Computed values

Task: estimate the PET-OMat-S (machine-learned potential) result for Al2Bi3Ga in No. 156.
Answer: volume per atom 33.7 Å³/atom

Q: What does SOGGA give for Al3BN6Sc2 in No. 146 (+3% biaxial strain in (0001), no Poisson relaxation)?
A: The strain-induced change in total energy is 24.76 meV atom⁻¹ and the average in-plane normal stress (+ tensile, − compressive) is 12.11 GPa.

Q: What does DFT-r2SCAN give for SeTe7Zn8 in No. 25 (shear strain of +2.4% between the [100] and [001] directions)?
A: The onset of the high-absorption region (α ≥ 10/μm) is 2.821 eV, the reflectance at 589 nm is 26.75 %, the index of refraction n for 589 nm light is 3.138 and the index of refraction n for 193 nm light is 1.760.

Q: What does DFT (LDA) give for Hf2CrPt in P4/mmm?
A: The net magnetization is 0.10 μB/atom.

Task: estimate the DFT-r2SCAN result for O6TaYZr in No. 163.
Answer: average electron effective mass 1.29 m₀

Task: estimate the SevenNet-0 (machine-learned potential) result for Cl4FK2Mn in No. 123.
Answer: elastic constant C44 10.74 GPa, ν_VRH 0.287, speed of sound (longitudinal, polycrystalline) 3.664 km/s, polycrystalline transverse sound velocity 2.003 km/s and Debye temperature (elastic) 223.2 K

As measured, unstrained Mg2V2O7 (P-1) has a volume of 12.13 Å³/atom (diffraction).
Q: What does DFT-PBEsol give for Mg2V2O7 in P-1 (-0.5% uniaxial strain along [010])?
A: The volume per atom is 12.1 Å³/atom.

Q: What does DFT-r2SCAN give for CrRh6Ag in P4/mmm?
A: The bulk modulus B is 225 GPa.

Q: What does DFT-PBEsol give for Au3Te4V in No. 111?
A: The electronic density of states near the Fermi level (within about 0.2 eV) is 0.355 states/eV per atom.

Task: estimate the DFT-r2SCAN result for LaPdGaSi in Cmcm.
Answer: volume per atom 20.6 Å³/atom

Task: estimate the DFT (LDA) result for Ru5Co3PtNi in P4mm (on the lattice of Fe5Co3PtNi).
Answer: net magnetization 0.29 μB/atom

Task: estimate the DFT-r2SCAN result for scheelite-type lutetium vanadate in No. 88 (shear strain of +0.75% between the [001] and [100] directions).
Answer: hole effective mass (harmonic mean over directions) 2.112 m₀, strain-induced change in total energy 0.115 meV atom⁻¹ and shear stress 0.487 GPa